Computed values

* hexagonal Nb4ZnC2P in P-6m2: DFT (r2SCAN) E_f -0.7 eV per atom
* orthorhombic TaIr5 in Cmmm, +1.5% biaxial strain in the (001) plane, other dimensions held: DFT (PBEsol) density of states within about 0.2 eV of the Fermi energy 0.638 states/eV per atom, E(ε) − E(0) 16.15 meV per atom, ⟨σ_∥⟩ (tension positive) 11.45 GPa
* BaAg2Ga2 in I4/mmm: SevenNet-l3i5 (machine-learned potential) (remark: doubtful: it relaxed to a cell whose proportions differ from the given one's by over 8%) G_H 15.36 GPa, modulus of elasticity (Hill average) 41.77 GPa, single-crystal elastic constant C11 74.23 GPa, single-crystal elastic constant C12 27.85 GPa, single-crystal elastic constant C13 44.74 GPa, single-crystal elastic constant C33 65.35 GPa
* tetragonal Ba2SrZn in P4mm: vdW-DF3-opt2 density of states within about 0.2 eV of the Fermi energy 1.271 states/eV per atom, average Fermi velocity 3.052 10⁵ m/s
* trigonal YAlN2 in P3m1, +3% uniaxial strain along [1-100], other dimensions held: hybrid DFT (HSE06) computed bandgap 2.8 eV
* trigonal ordered In0.5Al0.5P0.5As0.5 in P3m1: DFT (r2SCAN) (remark: without LO-TO splitting) highest Γ-point phonon frequency 431 cm-1
* monoclinic Ti2ZnN in C2/m: DFT (LDA) density of states within about 0.4 eV of the Fermi energy 0.613 states/eV per atom
* tetragonal zircon BiVO4 in I41/amd: DFT (PBEsol) orientation-averaged phonon thermal conductivity at room temperature 2.504 W m-1 K-1, 300 K lattice thermal conductivity (LTC) transverse to the c axis 2.151 W m-1 K-1, c-axis κ_lat at room temperature 3.209 W m-1 K-1, mean κ_lat of the monoisotopic crystal at room temperature 2.505 W m-1 K-1 [observed: BiVO4 (C2/c): thermal conductivity = 1.74 W/(m K) (polycrystal, 96% dense, 295 K, laser flash diffusivity with DSC heat capacity)]
* hexagonal V2ZnN in P6_3/mmc: MACE-MPA-0 (machine-learned potential) V/N 12 Å³/atom
* monoclinic Zn3Hg3Se2S4 in Cm: PET-MAD-S 1.6 (machine-learned potential) E_f -0.6 eV per atom
* trigonal LaRhBiO6 in P312: hybrid DFT (HSE06) V/N 14 Å³/atom
* triclinic ordered In0.25Ga1.25Al0.5O3 in P1: hybrid DFT (HSE06) mass per unit volume 5.897 g/cm³, average distance from each atom to its closest neighbor 1.904 Å, unit-cell parameter a 5.771 Å, lattice parameter b 5.826 Å, c-axis lattice parameter 5.945 Å, average distance d_avg from In to the 6 nearest atoms 2.145 Å